DFT results

compound  symmetry  case  theory  result  observed
SrBi4O6Br2  I4/mmm  -  HSE06+D3(BJ)  lowest zone-centre optic mode frequency (negative when imaginary) 28.10 cm-1  -
Al$_4$GaAsSb$_4$  Imm2, #44  at 3 gigapascals  DFT (r2SCAN)  directionally averaged hole effective mass (harmonic mean) 0.202 m_0  -
Cu$_2$Ni$_5$Ru  P-6m2, #187  -  DFT-PBEsol  magnetic moment per atom 0.40 μB per atom  -
manganese(II) fluoride  I4/mmm, #139  -  HISS  cell volume per atom 11.5 A^3/atom  MnF2 (P42/mnm): volume = 13.11 Å³/atom (diffraction)